DFT results

ordered Al0.5In0.5N (R-3m, No. 166), (11-20) slab, 9.2 Å thick | rVV10 | VBM depth below vacuum: 4.7 eV
BiSbSe2Te (R3m, No. 160), two-dimensional structure, 2 layers thick | SCAN | VBM depth below vacuum: 5.5 eV
Li2NbBiO6 (R-3, No. 148), (11-20) slab, 5.2 Å thick | GGA-PBEsol | VBM depth below vacuum: 6.8 eV
rutile titanium dioxide (P4_2/mnm, No. 136), (100) slab, 9.2 Å thick | PW91 | VBM depth below vacuum: 7.8 eV; vs measured: TiO2 (P42/mnm): ionisation energy 7.67 eV (single crystal, (110) face, UPS work function plus XPS valence-band edge)
KCl (potassium chloride), (001) slab, 6.2 Å thick | PBE0@PBE | VBM depth below vacuum: 7.7 eV; vs measured: KCl (Fm-3m): ionisation energy 8.6 eV (slow-electron absorption)
SrGeTeS6 (P312, No. 149), (11-20) slab, 6.3 Å thick | HSEsol (remark: doubtful: the cells may differ in a second way, such as a distortion that only some of them made, so their differences needn't come from the stated change) | VBM depth below vacuum: 7.1 eV
wurtzite aluminum phosphide, (10-10) slab, 10.1 Å thick | LAK | VBM depth below vacuum: 6.1 eV
SiGe3H, two-dimensional structure, outermost H replaced by Br | HSE | VBM depth below vacuum: 5.8 eV
AgBiOCl2 (Cmcm, No. 63), two-dimensional structure, 2 layers thick | rev-vdW-DF2 (remark: doubtful: the cells may differ in a second way, such as a distortion that only some of them made, so their differences needn't come from the stated change) | VBM depth below vacuum: 5.3 eV
SnSiO4 (Cmmm), (010) surface, 16.1 Å film | HSE06@PBE | VBM depth below vacuum: 8.4 eV
ordered Ge0.5Si0.5O2 (Cmmm, No. 65), (010) slab, 12.3 Å thick | r²SCAN | VBM depth below vacuum: 8.1 eV
zinc-blende boron phosphide (F-43m, No. 216), (110) slab, 20.9 Å thick | GGA-PBEsol | VBM depth below vacuum: 5.5 eV
ordered TiSn0.5Ge0.5O4 (Immm, No. 71), (001) slab, 9.8 Å thick | GGA-PBEsol | VBM depth below vacuum: 7.2 eV
ordered In0.75Ga0.25Se0.75S0.25, two-dimensional structure | HSE (remark: doubtful) | VBM depth below vacuum: 6.6 eV
CoSbS (cobalt antimony sulfide) (P2_13, No. 198), (001) slab, 5.8 Å thick | LAK | VBM depth below vacuum: 4.4 eV
PdPtBr4, two-dimensional structure | GGA-PBEsol (remark: doubtful) | VBM depth below vacuum: 6.0 eV